Simulation summary

Ca23PbW7PoO48 (space group P-1)
functional: r²SCANh
magnetic moment: 0.00 μB per atom

Na2NbO2(AsO4) (space group C2/c)
functional: r2SCAN meta-GGA
shear modulus: 31 GPa
Young's modulus: 79 GPa

osarsite (OsAsS)
functional: r2SCAN meta-GGA
calculated band gap: 1.27 eV
observed: band gap 1.3 eV

EuAl4 (space group I4/mmm)
functional: r2SCAN meta-GGA
remark: the magnetic order is undecided
magnetic moment: 1.40 μB per atom
observed: saturation moment per atom 1.36 μB (tetragonal BaAl4-type, single crystal, in a saturating field, 2 K, magnetisation versus field)

CsLi6Ti12B32 (space group P6/mmm)
functional: r2SCAN meta-GGA
magnetic moment: 0.00 μB per atom

zinc nitride fluoride(010) surface (space group Pna21)
functional: r2SCAN meta-GGA
remark: on (010), C next to Zn, H to N
barrier to splitting gaseous CH4 in r2SCAN: 1.06 eV
barrier to splitting adsorbed CH4 in r2SCAN: 1.22 eV
transition-state energy for splitting CH4 in r2SCAN: 1.06 eV
energy of CH4's fragments side by side in r2SCAN: -0.88 eV

Pb2PdMoO6 (space group P21/m)
functional: HSE06 hybrid DFT
calculated band gap: 2.69 eV

YPa3N4 (space group P4/nmm)
functional: DFT (PBEsol)
magnetic moment: 0.00 μB per atom

Ca3Sc7Pt9 (space group R3m)
functional: r2SCAN meta-GGA
density: 9.83 g/cm³
energy above competing phases: 22 meV/atom
cohesive energy: 5.69 eV/atom
states at Fermi level: 0.47 per eV per atom

CuInSi2As4 (space group I-4)
functional: r²SCAN+rVV10
bulk modulus: 79 GPa

Pt2Te (space group P-3m1), (0001) surface
functional: r²SCAN+D4
work function: 4.34 eV

Zn12TiS13 (space group R3), (52-70) surface
functional: r2SCAN meta-GGA
adsorption energy of whole H2 in r2SCAN: -0.40 eV